DFT results

At the DFT (r2SCAN) level, tetragonal AlBeMgCuS4 (space group I-4, no. 82) shows a volume of 18.3 Å³/atom.

According to r2SCAN+rVV10, triclinic lutetium tritelluride (space group P-1, no. 2) has a volume of 33.4 Å³/atom.

At the r2SCAN+U level, LaCoO3 (space group P21/m) shows a volume of 12.8 Å³/atom. Measurements on LaCoO3 (Pm-3m) find a volume of 11.15 Å³/atom (diffraction).

At the DFT (r2SCAN) level, tetragonal Zn2Ni12CoRe (space group P4/mmm, no. 123) shows a volume of 11.0 Å³/atom.

According to DFT (r2SCAN), tetragonal Sn2ZnAgAs4 (space group I-4, no. 82) has a volume of 26.1 Å³/atom.

At the hybrid DFT (HSE06) level, tetragonal HfAgYSe4 (space group P4_122, no. 91) shows a volume of 26.9 Å³/atom.

At the DFT (r2SCAN) level, Mn2AsTe (space group I-42d) shows a volume of 27.4 Å³/atom.

According to PBE0, monoclinic Pa4CuTl11F32 (space group Cm, no. 8) has a volume of 19.9 Å³/atom.

At the r2SCAN+rVV10 level, CsZr12Ge12Sb8Te4 (space group Fmmm) shows a volume of 24.8 Å³/atom.

According to r2SCAN+U, Mn8Sb16O33 (space group P1) has a volume of 16.2 Å³/atom.

According to r2SCAN+D4, Y2CBr2 (space group P-3m1) has a volume of 24.0 Å³/atom.

At the DFT (r2SCAN) level, Hf2ReIr (space group P4/mmm) shows a volume of 17.3 Å³/atom.

At the hybrid DFT (HSE06) level, triclinic SnGa16Cd15O16N16 (space group P1, no. 1) shows a volume of 13.5 Å³/atom.

According to DFT (r2SCAN), Al3BC (space group Ibca) has a volume of 12.1 Å³/atom.

At the DFT-PBEsol level, Nb2AuN (space group Cmcm) shows a volume of 14.0 Å³/atom.

At the hybrid DFT (HSE06) level, Zn3WN4 (space group P-43m) shows a volume of 12.2 Å³/atom.

According to DFT (r2SCAN), cubic Ti4CuS8 (space group F-43m, no. 216) has a volume of 18.8 Å³/atom.

At the DFT (r2SCAN) level, Ti5Hg4 (space group P4/nmm) shows a volume of 18.7 Å³/atom.

At the HSE06+D3 level, orthorhombic InSbSe3 (space group Pnma, no. 62) shows a volume of 25.5 Å³/atom.

At the DFT (r2SCAN) level, rhombohedral Fe9AcSi4 (space group R-3m, no. 166) shows a volume of 13.7 Å³/atom.

At the r2SCAN+rVV10 level, cubic Rb4Ge12Si11 (space group Pm-3n, no. 223) shows a volume of 22.1 Å³/atom.

According to DFT (r2SCAN), tetragonal Rh5CaP3 (space group P4/nmm, no. 129) has a volume of 15.4 Å³/atom.

At the optB86b-vdW level, monoclinic SrBa2As2S6 (space group Cc, no. 9) shows a volume of 26.6 Å³/atom.

According to r2SCAN+rVV10, Cd2In2Se5 (space group C2) has a volume of 28.5 Å³/atom.

At the HSEsol level, half-Heusler NiMgSb (space group F-43m, no. 216) shows a volume of 17.7 Å³/atom.

According to DFT (r2SCAN), CsGaTeS (space group Cc) has a volume of 37.4 Å³/atom.

At the DFT (r2SCAN) level, monoclinic Al4Ni3O9 (space group Cm, no. 8) shows a volume of 9.4 Å³/atom.

At the DFT (r2SCAN) level, La2HfN2S2 (space group I41/acd) shows a volume of 19.2 Å³/atom.

At the DFT (r2SCAN) level, orthorhombic Sn5In10Zr3Sc2 (space group F222, no. 22) shows a volume of 22.8 Å³/atom.

At the DFT (r2SCAN) level, hexagonal Ti3Sc4N5 (space group P6_3/mmc, no. 194) shows a volume of 12.2 Å³/atom.

At the r2SCAN+rVV10 level, Rb4AsBr3 (space group P21) shows a volume of 38.6 Å³/atom.

At the rev-vdW-DF2 level, rhombohedral arsenic telluride shows a volume of 28.2 Å³/atom. In experiments on As2Te3 (C2/m), the volume is 28.25 Å³/atom (diffraction).